Computed values

marcasite-type FeSe2 by PBE => net magnetic moment μ 0.0 μ_B/atom
triclinic CuWO4 by revTPSS => orientation-averaged shear modulus G 51.7 GPa, Young's modulus of a randomly oriented polycrystal 133 GPa, isotropic transverse contraction ratio 0.287, elastic constant C11 170 GPa, elastic constant C12 103 GPa, elastic constant C13 98.8 GPa
KSbSe2 [P-1], after r2SCAN+rVV10 structural relaxation by G0W0 and the Wannier-Mott model, for the lowest exciton, which may be dark or indirect (remark: with the binding by the Wannier–Mott model) => calculated optical band gap 2.33 eV
α-WB [I41/amd] by rev-vdW-DF2 => elastic constant C33 584 GPa, elastic constant C44 224 GPa, elastic constant C66 253 GPa
L21 Co2MnGe by optB88-vdW => net magnetic moment μ 1.2 μ_B/atom; vs observed: saturation moment per atom 1.27 μB (magnetisation measurement)
α-TiPt by rVV10 => a 4.669 Å, unit cell dimension b 2.802 Å, lattice parameter c 4.904 Å; vs observed: a = 4.59 Å (powder, X-ray diffraction, on the paper's own axes)
rock-salt AgF [Fm-3m] by rVV10 => TO(Γ) frequency 187 1/cm; vs observed: zone-centre TO phonon 5.1 THz (NaCl structure)
NaSc(SeO3)2 [Pnma], r2SCAN-optimized structure by HSE06 => calculated band gap E_g 5.4 eV; vs observed: optical gap 5.5 eV (298 K, UV-vis diffuse reflectance)
ZrS3 [P21/m] by HSE06 (remark: the highest of several in any direction) => Γ-point LO phonon wavenumber 559 1/cm
Sr2(VO)3(SeO3)5 [Pnma] by HSEsol => a 16.632 Å, unit cell dimension b 10.562 Å, lattice parameter c 8.986 Å; vs observed: a = 16.921, b = 10.644, c = 9.059 Å (293 K, diffraction, on the paper's own axes)
skutterudite EuRu4Sb12 by r²SCAN+D3 => a 9.289 Å; vs observed: a = 9.282 Å (filled skutterudite)
NaNO2 [Imm2] by r²SCAN+D3 (remark: the highest polar mode's) => TO(Γ) frequency 1370 1/cm
GdN [Fm-3m] by revPBE => a 5.013 Å; vs observed: a = 4.999 Å
spinel MnFe2O4 [Fd-3m] by HSE06 => spin contribution to the Mn magnetic moment 3.96 μB, spin contribution to the Fe magnetic moment 4.03 μB; vs observed: ordered moment 4.6 μB (spinel, powder, for Mn, 4.2 K, mean over tetrahedral A site, about 81% Mn, rest Fe, neutron diffraction), ordered moment 3.78 μB (spinel, for Fe, 300 K, octahedral B site, neutron diffraction)
matlockite-type BiOBr by PBE0 (remark: the highest polar mode's) => TO(Γ) frequency 501 1/cm
antifluorite Na2Se by rVV10 => volume 26 Å³/atom; vs observed: volume 26.31 Å³/atom (diffraction)